SrCuO₂ in Cmcm, at 7.5 GPa / r²SCAN (remark: without LO-TO splitting) / highest optical phonon frequency at Γ: 605 cm⁻¹ [measured: SrCuO2 (Cmcm) at ambient pressure: highest zone-centre phonon = 580 cm⁻¹ (single crystal, polarized far-infrared reflectivity fit)]
rhombohedral MoS₂, -2% uniaxial strain along [1-100] / LDA (remark: without LO-TO splitting) / highest optical phonon frequency at Γ: 475 cm⁻¹ [measured: unstrained MoS2 (P63/mmc): highest zone-centre phonon = 470 cm⁻¹ (300 K, infrared reflectivity)]
scheelite-type ScVO₄ in I4₁/a, +0.75% biaxial strain in the (001) plane / r2SCAN+D3(BJ) (remark: without LO-TO splitting) / highest optical phonon frequency at Γ: 836 cm⁻¹ [measured: unstrained ScVO4 (I41/a): highest zone-centre phonon = 826.1 cm⁻¹ (powder, Raman)]
CdSiP2 in Pna21, on the lattice of ZnSiP2 / PBEsol (remark: without LO-TO splitting) / highest optical phonon frequency at Γ: 569 cm⁻¹
BaCa₃Te₄ in Cmmm / PBEsol (remark: without LO-TO splitting) / highest optical phonon frequency at Γ: 202 cm⁻¹
A15 W, -2.4% biaxial strain in the (110) plane / GFN1-xTB (tight binding) (remark: without LO-TO splitting) / highest optical phonon frequency at Γ: 459 cm⁻¹
chalcopyrite CdGeAs2 in I-42d, -1.5% uniaxial strain along [110] / GAM (remark: without LO-TO splitting) / highest optical phonon frequency at Γ: 236 cm⁻¹ [measured: unstrained CdGeAs2 (I-42d): highest zone-centre phonon = 273.7 cm⁻¹ (room-temperature micro-Raman)]
Mg₃ZnSi₂O₈ in R3̄m / SevenNet-l3i5 (machine-learned potential) (remark: without LO-TO splitting) / highest optical phonon frequency at Γ: 793 cm⁻¹
BaMo₂O₄ in I4₁/amd, on the lattice of CaMo2O4 / PBEsol (remark: without LO-TO splitting) / highest optical phonon frequency at Γ: 698 cm⁻¹
zinc blende InN, at 7.5 GPa / AM05 (remark: without LO-TO splitting) / highest optical phonon frequency at Γ: 485 cm⁻¹ [measured: InN (F-43m): highest zone-centre phonon = 457 cm⁻¹ (film, Raman scattering)]
In₄GaP₃Bi₂ in Imm2 / PET-OMat-S (machine-learned potential) (remark: without LO-TO splitting) / highest optical phonon frequency at Γ: 287 cm⁻¹
B2 FeV, -3% biaxial strain in the (001) plane / LDA (remark: doubtful; without LO-TO splitting) / highest optical phonon frequency at Γ: 196 cm⁻¹
HfTi₅Mo₂Ga₄ in C2/m, +2.4% biaxial strain in the (001) plane / PET-OMAD-S (machine-learned potential) (remark: without LO-TO splitting) / highest optical phonon frequency at Γ: 288 cm⁻¹
Li₂RaGeSe₄ in I4̄2m, -1.6% biaxial strain in the (001) plane / PBEsol (remark: without LO-TO splitting) / highest optical phonon frequency at Γ: 319 cm⁻¹
Pb₄PBiO in I4mm / HSE06 (remark: without LO-TO splitting) / highest optical phonon frequency at Γ: 325 cm⁻¹
SrIrNiB2 in I-4m2 / HSE06 (remark: without LO-TO splitting) / highest optical phonon frequency at Γ: 587 cm⁻¹